Simulation summary

Within DFT (r2SCAN), InGaAlP2As in Cm is found to have a directional harmonic mean hole mass ⟨1/mh*⟩⁻¹ of 0.221 m0, a highest phonon frequency at q = 0 for the cell used in the calculation of 428.1 cm-1 and a mixing energy relative to Ga₂AlP₂As and In₂AlP₂As in the Cm structure of 9.700 meV atom⁻¹.
In2ZrF6 in P-3m1 was studied in r2SCAN+rVV10, where its electron effective mass m* equals 0.60 m0.
Cu2MnSbS4 in I-42m was studied in MACE-MPA-0 (machine-learned potential), where its atomic volume equals 21.0 A^3/atom.
In experiments on NiNaO2 (monoclinic Jahn-Teller distorted layered structure, C2/m), the ordered moment is 1 μB (powder, for Ni, neutron diffraction). monoclinic NiNaO₂ in No. 14 was studied in LDA+U+SOC, where its largest single-site spin moment (m_max) equals 0.990 Bohr magnetons and its max. abs. orbital moment on a single atom equals 0.094 Bohr magnetons.